{"formula": "orthorhombic IrNiSi₂", "sg": "#31", "case": "+1.5% shear strain between [100] and [001]", "xc": "DFT-LDA", "N(E) within ~0.2 eV of E_F [states/eV per atom]": 0.180, "energy relative to the unstrained structure [meV per atom]": 1.128, "shear stress σ_s [GPa]": 1.865}
{"formula": "zinc-blende GaAs", "case": "-1.6% biaxial strain in the (001) plane", "xc": "Tersoff (force field)", "remark": "without LO-TO splitting", "highest-frequency Γ mode without LO–TO splitting [cm^-1]": 361, "experiment": "unstrained GaAs (F-43m): highest zone-centre phonon = 269.1 cm⁻¹ (polycrystal, 295 K, micro-Raman)"}
{"formula": "TiCo2Bi", "sg": "Fm-3m", "xc": "DFT (PBE)", "mean atomic volume [Å³ per atom]": 15.1}
{"formula": "TiCo3Al2", "sg": "P-3m1", "xc": "PET-OMat-S (machine-learned potential)", "VRH shear modulus G [GPa]": 71.72, "modulus of elasticity (Hill average) [GPa]": 189.3, "c11 [GPa]": 303.5, "c12 [GPa]": 127.2, "c13 [GPa]": 97.24, "c33 [GPa]": 324.0}
{"formula": "cubic Y₂CaSe₄", "sg": "#227", "xc": "r2SCAN meta-GGA", "remark": "doubtful: it includes the strain energy of another functional's geometry", "heat of formation [eV atom⁻¹]": -2.19}
{"formula": "SnGeSi2O8", "sg": "P2/m", "xc": "SevenNet-l3i5 (machine-learned potential)", "VRH shear modulus G [GPa]": 140.1, "modulus of elasticity (Hill average) [GPa]": 348.9}
{"formula": "h-BN", "case": "+3% biaxial strain in the (0001) plane, other dimensions held", "xc": "vdW-DF", "calculated bandgap energy [eV]": 3.33, "experiment": "unstrained BN (hexagonal, P63/mmc): band gap = 5.8 eV (298 K)"}
{"formula": "MoReB2", "sg": "I41md", "xc": "MACE-MPA-0 (machine-learned potential)", "bulk elastic modulus [GPa]": 385}
{"formula": "NaLaMn2O6", "sg": "P4/mmm", "case": "+1.6% uniaxial strain along [110]", "xc": "DFT (PBEsol)", "remark": "not the ground state", "total magnetic moment per atom [μB per atom]": 0.60}
{"formula": "cubic AgWO₃", "sg": "#221", "xc": "DFT (PBE)", "mean atomic volume [Å³ per atom]": 12.0}
{"formula": "hexagonal LiCuS", "sg": "#194", "case": "+1% biaxial strain in the (0001) plane", "xc": "PET-OMat-S+D3(BJ) (machine-learned potential)", "energy relative to the unstrained structure [meV per atom]": 2.072, "half-trace of the in-plane stress tensor (compression negative) [GPa]": 2.389}
{"formula": "Li3Sb", "sg": "Fm-3m", "case": "on the lattice of Li3Bi", "xc": "GW (G0W0@PBE)", "calculated bandgap energy [eV]": 1.24, "experiment": "unstrained Li3Sb (β, Fm-3m): band gap = 1.25 eV"}
{"formula": "Sr2TiSnO6", "sg": "I4/m", "xc": "r2SCAN meta-GGA", "calculated bandgap energy [eV]": 3.60}
{"formula": "rhombohedral ordered Cd₀.₅Zn₀.₅S₀.₅Se₀.₅", "sg": "#160", "xc": "GLLB-SC", "electron effective mass m* [m_0]": 0.14}
{"formula": "Al2GaP2As", "sg": "P3m1", "xc": "GFN1-xTB (tight binding)", "mean atomic volume [Å³ per atom]": 21.9}
{"formula": "SnGeRhVS₆", "case": "nanosheet", "xc": "optB86b-vdW", "remark": "doubtful", "VBM depth below vacuum [eV]": 4.46}
{"formula": "SnGe", "sg": "P2/c", "xc": "r2SCAN meta-GGA", "remark": "doubtful", "average Fermi velocity [10⁵ m/s]": 10.46}
{"formula": "rhombohedral ordered Cd₀.₄Zn₀.₆S₀.₆Se₀.₄", "sg": "#160", "case": "-1.5% uniaxial strain along [0001]", "xc": "r²SCANh", "calculated bandgap energy [eV]": 2.42}
{"formula": "orthorhombic Nb₂O₅", "sg": "#59", "xc": "r²SCANh", "calculated direct band gap [eV]": 4.033, "experiment": "Nb2O5 (orthorhombic, Pbam): band gap = 3.5 eV"}
{"formula": "tetragonal Bi₂IrCoO₆", "sg": "#99", "xc": "DFT (PBE)", "total magnetic moment per atom [μB per atom]": 0.32}
{"formula": "trigonal ordered Mg₀.₃₇₅Zn₀.₆₂₅S₀.₈₇₅Se₀.₁₂₅", "sg": "#156", "case": "-2% biaxial strain in the (11-20) plane", "xc": "HSE06@PBE", "calculated bandgap energy [eV]": 2.85}
{"formula": "N-phase NaNbO₃", "xc": "AM05", "electron effective mass m* [m_0]": 1.05}
{"formula": "4H-Ge", "sg": "#194", "case": "-3% biaxial strain in the (0001) plane", "xc": "rSCAN", "energy relative to the unstrained structure [meV per atom]": 25.85, "half-trace of the in-plane stress tensor (compression negative) [GPa]": -6.333}
{"formula": "monoclinic TaNbO₅", "sg": "#6", "case": "+1% biaxial strain in the (010) plane", "xc": "CHGNet 0.3.0 (machine-learned potential)", "remark": "doubtful", "energy relative to the unstrained structure [meV per atom]": 4.283, "half-trace of the in-plane stress tensor (compression negative) [GPa]": 4.532}